Simulation summary

Q: What does DFT-LDA give for NaYF4 in P4/mmm, #123?
A: The enthalpy of formation is -3.94 eV per atom.
Experiment gives NaYF4 (alloy, P-6) a formation enthalpy of -2311 kJ/mol (298 K, oxide melt solution calorimetry).

Q: What does DFT (PBEsol) give for LiNaGeF6 in P312?
A: The enthalpy of formation is -2.74 eV per atom.